According to PBEsol, AgAlSeS in No. 24 has a maximum distance from Al to its first-shell neighbors of 2.392 Å.
According to PBEsol, Sr6CN2Se in No. 123 (remark: without LO-TO splitting) has a highest Γ-point phonon frequency of 451 cm-1.
According to LDA, LaYGa2O6 in No. 164 (remark: doubtful: it includes the strain energy of another functional's geometry) has a ΔHf of -2.93 eV/atom.
At the MACE-MPA-0 (machine-learned potential) level, Ta6CAsN4 in No. 6 (uniaxial [100] strain of +1%) shows a V/N of 12.8 A^3/atom.
At the PBE+D3(BJ) level, ordered GaTe0.25Se0.25S0.5 in No. 156 shows an incompressibility of 32 GPa.
At the PBE level, Pd2SeTe in P-6m2 (-1% biaxial strain in the (11-20) plane) shows an out-of-plane strain ε⊥ for the (11-20) orientation of 1.513 %.
At the LAK level, ordered Ba0.5Sr0.5ZrO3 in No. 25 shows a calculated electronic band gap of 4.06 eV.
According to PBE, PdCo in No. 187 has a magnetic moment per atom of 1.12 μB per atom. When PdCo (Fm-3m) is measured, the saturation moment per atom is 1.16 μB (extrapolated to 0 K and infinite field, magnetic induction).
According to Stillinger-Weber (force field), a sheet of MoSe2 (uniaxial strain of +2% in the sheet plane, transverse to the shortest primitive vector) has a strain energy of 4.001 meV atom⁻¹ and a 2D uniaxial stress σ (positive in tension) of 2.014 N/m.
According to PET-MAD-S 1.6 (machine-learned potential), In2Ga3AlN6 in P3m1 has a modulus of rigidity (Hill average) of 84.55 GPa, an aggregate Young's modulus Y (VRH) of 218.2 GPa, a second-order elastic constant C11 of 293.8 GPa, a second-order elastic constant C12 of 119.7 GPa, a second-order elastic constant C13 of 97.42 GPa and a second-order elastic constant C33 of 345.4 GPa.
According to PBEsol, Y2In3N5 in Immm has a ΔHf of -0.66 eV/atom.
According to PBEsol, rhombohedral CsGeI3 has a cell parameter a of 8.269 Å, a length of lattice vector c of 10.50 Å, a crystallographic density Dx of 4.697 g/cm3, a mean nearest-neighbour (NN) spacing of 3.039 Å, a shortest I–X distance (X in the first shell) of 2.765 Å and a maximum distance from I to its first-shell neighbors of 2.765 Å. As measured, CsGeI3 (R3m) has a = 8.358, c = 10.61 Å (293 K, diffraction).
At the PET-OMAD-S (machine-learned potential) level, NbCoPb in No. 216 (under biaxial strain of +1.5% in the (110) plane) shows a V/N of 18.1 A^3/atom.
According to PBE+D3(BJ), SbVSe4 in No. 187 (under biaxial strain of +2% in the (11-20) plane) has a cell parameter a of 3.513 Å, a length of lattice vector c of 13.08 Å, a crystallographic density Dx of 5.888 g/cm3, a mean nearest-neighbour (NN) spacing of 2.655 Å, a shortest V–X distance (X in the first shell) of 2.536 Å and a maximum distance from V to its first-shell neighbors of 2.558 Å.
According to PBEsol, Ca2HfMnBi4 in No. 115 (under biaxial strain of +1.5% in the (001) plane, other dimensions fixed) has an average DOS within approximately ±0.2 eV of the Fermi level of 0.526 states/eV per atom, a spin polarization around the Fermi energy of -55.83 %, a maximum site-projected spin moment of 3.451 μ_B, a strain energy of 4.156 meV atom⁻¹ and a ⟨σ∥⟩ (tension positive) of 1.662 GPa.
At the MACE-MPA-0+D3(BJ) (machine-learned potential) level, Ag3TaSb2O9 in No. 164 shows a ΔHf of -1.44 eV/atom.
At the LDA level, marcasite-type RuP2 in No. 58 shows a modulus of rigidity (Hill average) of 148.9 GPa, an aggregate Young's modulus Y (VRH) of 360.6 GPa, a Poisson's ratio (Voigt–Reuss–Hill average) of 0.211, a polycrystalline longitudinal sound velocity of 8.006 km/s and a polycrystalline transverse sound velocity of 4.843 km/s.
According to LAK, ordered BaZr0.5Hf0.5O3 in No. 225 (remark: doubtful: it includes the strain energy of another functional's geometry) has a ΔHf of -3.71 eV/atom.
At the PBEsol level, Bi4Te2Se in No. 166 shows a V/N of 32.3 A^3/atom.
At the PBEsol level, RuS2 in No. 58 shows a crystallographic density Dx of 6.103 g/cm3, a mean nearest-neighbour (NN) spacing of 2.266 Å, a cell parameter a of 4.508 Å, a b-axis length of 5.600 Å, a length of lattice vector c of 3.561 Å and an average distance from the S site to its 4 nearest neighbors of 2.306 Å. Experimentally, RuS2 (laurite, Pa-3) has a density of 6.22 g/cm³ (from X-ray cell).
According to PET-MAD-S 1.6 (machine-learned potential), ordered Sn0.5Ge0.5Sb2Se4 in No. 8 (uniaxial [100] strain of +1.5%) has a V/N of 29.2 A^3/atom.
At the r2SCAN level, InGa3Al4N8 in Cm (+1.5% uniaxial strain along [001], other dimensions held) shows a conduction-band effective mass of 0.24 m₀.
At the PBEsol level, alpha-PbO2-type SnO2 in No. 60 shows a ΔHf of -1.76 eV/atom. In the lab, SnO2 (tetragonal, P42/mnm) shows a formation enthalpy of -580.7 kJ/mol (298 K).
According to PBEsol, Ba2TiSnO6 in No. 123 has a ΔHf of -2.76 eV/atom.